Computed values

Calculations on cubic NaTaO3 [Pm-3m, cubic] (ε_biax = +2% in the (001) plane) with r²SCAN (remark: doubtful) yield an electron band mass of 0.43 m_0.
Calculations on Ba2F2ClI [P4mm, tetragonal] (+1% [110] uniaxial strain) with HSE06@PBE yield a calculated smallest direct gap of 5.522 eV.
With GGA-PBE, we obtain for the praseodymium chromium selenide PrCrSe3 [Pnma, orthorhombic] a mean atomic volume of 22 A^3/atom.
Calculations on Cd4SSeTe2 [P3m1] with PET-OMat-S (machine-learned potential) yield an E_f of -0.5 eV atom⁻¹.
With PBE+U, we obtain for the manganese zinc sulfide MnZn4S5 [P6_3mc, hexagonal] an electron band mass of 0.19 m_0.
Calculations on the barium calcium titanium oxide Ba2CaTi3O9 [Cmmm, orthorhombic] with GGA-PBEsol yield an E_f of -3.2 eV atom⁻¹.
Calculations on MgGeN2 [R3m, rhombohedral] with GGA-PBE yield a mean atomic volume of 13 A^3/atom.
With GGA-PBE, we obtain for Co3NiSi8 [Cmmm] a longest Si bond length in the first coordination shell of 2.353 Å.
Calculations on the copper indium tin antimonide Cu2In2SnSb [P-4m2, tetragonal] (ε_biax = +1.5% in the (001) plane) with GGA-PBEsol yield a mean atomic volume of 22 A^3/atom.
Calculations on InN [F-43m] with GFN1-xTB (tight binding) yield a B_0 of 78 GPa. In experiments on InN (wurtzite, P63mc), the bulk modulus is 125 GPa (X-ray diffraction).
Calculations on GeHfO4 [P2_1/m, monoclinic] (+3% axial strain along [100] at fixed cross-section) with GGA-PBEsol yield a mean nearest-neighbour distance of 1.841 Å, a minimum first-shell distance around O of 1.749 Å and a longest O bond length in the first coordination shell of 2.133 Å.
With MACE-MPA-0 (machine-learned potential), we obtain for ordered Sn0.5Ge0.5 [P6_3mc, hexagonal] a mean atomic volume of 29 A^3/atom.
Calculations on Na3CoF6 [P21/c] with PBE+U yield an a-axis length of 5.560 Å, a b of 5.812 Å, a c-axis length of 9.636 Å and a lattice parameter β (conventional cell) of 124.3 °.
With GGA-PBE, we obtain for ordered SnGe0.5Si1.5N4 [Pm, monoclinic] (ε_biax = -2% in the (010) plane) an a-axis length of 7.912 Å, a b of 3.140 Å, a c-axis length of 7.916 Å, a theoretical density of 4.844 g/cm³, a mean nearest-neighbour distance of 1.788 Å and a minimum first-shell distance around N of 1.708 Å.
Calculations on the tantalum tungsten carbide TaWC2 [P4/mmm, tetragonal] (ε_biax = -1.5% in the (001) plane) with GGA-PBEsol yield an a-axis length of 3.056 Å, a c-axis length of 4.427 Å, a theoretical density of 15.62 g/cm³, a mean nearest-neighbour distance of 2.161 Å, a minimum first-shell distance around Ta of 2.161 Å and a longest Ta bond length in the first coordination shell of 2.214 Å.
Calculations on ordered Mg0.2Zn0.8O [P3m1, trigonal] (+2% [1-100] uniaxial strain) with rigid-ion Morse (force field) yield a mean atomic volume of 12 A^3/atom.
Calculations on the nickel tin niobium oxide NiSnNb2O8 [C2/m, monoclinic] (ε_biax = +0.5% in the (001) plane) with PET-OMat-S (machine-learned potential) yield a total energy per atom referenced to zero strain of 0.450 meV atom⁻¹ and a ⟨σ_∥⟩ (tension positive) of 1.016 GPa.
Calculations on the barium manganese copper oxide Ba2MnCu2O5 [Cmmm, orthorhombic] with PBE+U yield an a-axis length of 4.141 Å, a b of 19.94 Å and a c-axis length of 3.856 Å.
With GGA-PBEsol, we obtain for a 2D form of GeO (keeping the NiO lattice) a calculated smallest direct gap of 1.804 eV.
Calculations on a 2D form of YGe2SbS5 with SCAN (remark: doubtful) yield an E_vac − E_VBM of 5.7 eV.
Calculations on Cr4MoCAs4 [P3m1] with PET-OMat-S (machine-learned potential) yield a lowest Γ-point phonon frequency excluding acoustic modes (imaginary reported as negative) of 83.47 cm-1.
With HSE, we obtain for wurtzite SiGe [P63mc] a calculated smallest direct gap of 1.016 eV.
With optB88-vdW, we obtain for SiC [R3m, rhombohedral] a mean atomic volume of 15 A^3/atom. Experimentally, SiC (P3m1) has a volume of 10.34 Å³/atom (diffraction).
Calculations on SnSiGeO6 [P1, triclinic] (ε_biax = -4.5% in the (001) plane) with r2SCAN+rVV10 yield an electron band mass of 0.45 m_0.